Simulation summary

## BiSbSeTe2, two-dimensional (2D) nanosheet
PBE results
unit-cell parameter a: 4.284 Å
cell parameter along the b axis: 7.422 Å
⟨dNN⟩: 2.972 Å
distance between the outermost atomic planes: 7.530 Å

## In5PAs4 (space group R3m)
PBE0 results
calculated bandgap: 1.25 eV

## Cs2BaTiS4 (space group P-3m1, no. 164)
PET-OMat-S (machine-learned potential) results
shear modulus (VRH average): 7.11 GPa
VRH-averaged elastic modulus E: 19.70 GPa
C11: 34.21 GPa
C12: 29.63 GPa
C13: 17.77 GPa
C33: 59.35 GPa

## MgZnO2 (space group P3m1, no. 156), external pressure of 10 GPa
GW (G0W0@PBE) results
calculated bandgap: 3.74 eV
experimental value: MgZnO2 (alloy, P63mc): band gap 4.5 eV (film)

## CaMnSSe (space group Cm, no. 8), ε_[100] = -1.6%, uniaxial
PET-OMat-S (machine-learned potential) results
strain energy per atom: 1.252 meV per atom
uniaxial stress (+ tensile, − compressive): -1.192 GPa

## WSe2, sheet, +1% biaxial strain in its plane
GFN1-xTB (tight binding) results
strain energy per atom: 2.352 meV per atom
mean normal membrane stress (tension positive): 1.182 N/m

## HfZr2TiO8 (space group Cm), +2.25% uniaxial strain along [100], other dimensions held
PBE results
strain energy per atom: 4.212 meV per atom
uniaxial stress (+ tensile, − compressive): 4.592 GPa

## In4SbAs2P (space group P-42m, no. 111)
PET-OMat-S (machine-learned potential) results
remark: without LO-TO splitting
highest optical phonon frequency at Γ: 267 cm⁻¹

## HfSiC2 (space group P63mc, no. 186), +1.6% biaxial strain in (0001), no Poisson relaxation
mBJ results
remark: doubtful: the k-points may have missed a band edge, or a crossing of bands
electron effective mass m*: 0.72 mₑ

## Cd2HgZnS4 (space group Cm, no. 8)
LDA results
electron effective mass m*: 0.10 mₑ

## Hf2TaNbC4 (space group C2/m, no. 12), ε_biax = -1.5% in the (001) plane
PBE results
unit-cell parameter a: 10.55 Å
cell parameter along the b axis: 3.169 Å
cell parameter along the c axis: 5.619 Å
volumetric mass density: 12.19 g/cc
⟨dNN⟩: 2.238 Å
d_min(Ta–first shell): 2.222 Å

## double perovskite Ba2FeMoO6 (space group Fm-3m)
WC results
magnetization M: 0.40 μB/atom
experimental value: saturation moment per atom 0.37 μB (polycrystal, 8 K, SQUID magnetometry)

## NiAs-type chromium(II) telluride (space group P63/mmc, no. 194), ε_biax = -1% in the (0001) plane
PET-OMat-S (machine-learned potential) results
remark: not the ground state
strain energy per atom: 1.473 meV per atom
mean in-plane stress (negative in compression): -0.998 GPa

## thallium metal (space group P63/mmc, no. 194)
PBE results
N(E) within ~0.2 eV of EF: 0.462 states/eV per atom
average Fermi velocity: 10.53 10⁵ m/s
direction-averaged ωp: 7.212 eV
intraband plasma frequency ωp (E ∥ ab): 6.693 eV
bare c-axis plasma frequency ωp,c: 8.151 eV
orientation-averaged ρλ product: 11.62 10⁻¹⁶ Ω m²

## GeSi2N4 (space group Pm), +1.5% biaxial strain in the (001) plane
HSE06@PBE results
calculated bandgap: 5.00 eV

## W2SSe2Te (space group P3m1, no. 156), P3m1 site ordering, fraction of unlike pairs = 10%
rev-vdW-DF2 results
cell volume per atom: 21.1 Å³ per atom

## LiAg7 (space group Fm-3m, no. 225), ε_[110] = +1.6%, uniaxial
PET-OMAD-S (machine-learned potential) results
cell volume per atom: 16.4 Å³ per atom

## Zn6GaAl3O12 (space group Cm, no. 8)
r2SCAN results
d_min(Al–first shell): 1.760 Å
maximum first-shell Al–neighbour separation r_max: 2.023 Å

## CdZn4S5 (space group I-4m2, no. 119), ε_biax = +2% in the (110) plane
PBE results
hole effective mass (harmonic mean over directions): 0.345 mₑ
strain energy per atom: 3.797 meV per atom
mean in-plane stress (negative in compression): 1.490 GPa

## HfZr3O8 (space group Pmm2, no. 25), ε_biax = -1% in the (001) plane
PBEsol results
cell volume per atom: 10.9 Å³ per atom

## HgRuPBi (space group R3m, no. 160)
PBE results
cell volume per atom: 22.3 Å³ per atom

## V2Ni2O3F9 (space group C2, no. 5)
PBE+U results
cell volume per atom: 13.8 Å³ per atom

## TaVN2 (space group Amm2), +1.6% biaxial strain in the (001) plane, other dimensions held
PBE results
remark: doubtful
N(E) within ~0.2 eV of EF: 0.102 states/eV per atom

## PbMoS4 (space group Cmmm, no. 65)
MACE-MPA-0 (machine-learned potential) results
cell volume per atom: 24.8 Å³ per atom

## TaNb4VN6 (space group P4/mmm, no. 123), external pressure of 5 GPa
WC results
magnetization M: 0.08 μB/atom

## CoCuSn2 (space group P-6m2, no. 187), -3% strain along [11-20], no Poisson relaxation
PET-MAD-S 1.6 (machine-learned potential) results
strain energy per atom: 6.647 meV per atom
uniaxial stress (+ tensile, − compressive): -4.189 GPa

## TiS2, sheet
HSE03 results
calculated bandgap: 0.40 eV

## cubic zirconium oxide (space group Fm-3m, no. 225)
PBE results
unit-cell parameter a: 5.118 Å
volumetric mass density: 6.104 g/cc
⟨dNN⟩: 2.216 Å
d_min(O–first shell): 2.216 Å
maximum first-shell O–neighbour separation r_max: 2.216 Å
experimental value: a = 5.07 Å (fluorite), density 5.89 g/cm³ (cubic, single crystal)

## PbAs2O6 (space group P-31m, no. 162)
PBE results
shear modulus (VRH average): 54.38 GPa
VRH-averaged elastic modulus E: 140.5 GPa
C11: 251.9 GPa
C12: 101.0 GPa
C13: 57.22 GPa

## K2NiF4-type Sr2ZrO4
r2SCAN results
remark: without LO-TO splitting
highest optical phonon frequency at Γ: 597 cm⁻¹

## Li2Be2CTe (space group P4mm)
PW91 results
cell volume per atom: 13.2 Å³ per atom

## hexagonal cadmium(II) selenide
LDA results
C13: 42.65 GPa
C33: 92.20 GPa
C44: 13.84 GPa
Poisson's ratio (Hill): 0.373
longitudinal acoustic velocity (polycrystalline average): 3.687 km s⁻¹
transverse elastic wave velocity in the polycrystal: 1.660 km s⁻¹
experimental value: C13 39.3 GPa (single crystal, 298 K), C33 84.5 GPa (at room temperature, on a single crystal), C44 13.2 GPa, Poisson's ratio 0.37, longitudinal speed of sound 3.68 km/s (polycrystal, 295 K, ultrasonic pulse-echo), transverse speed of sound 1.59 km/s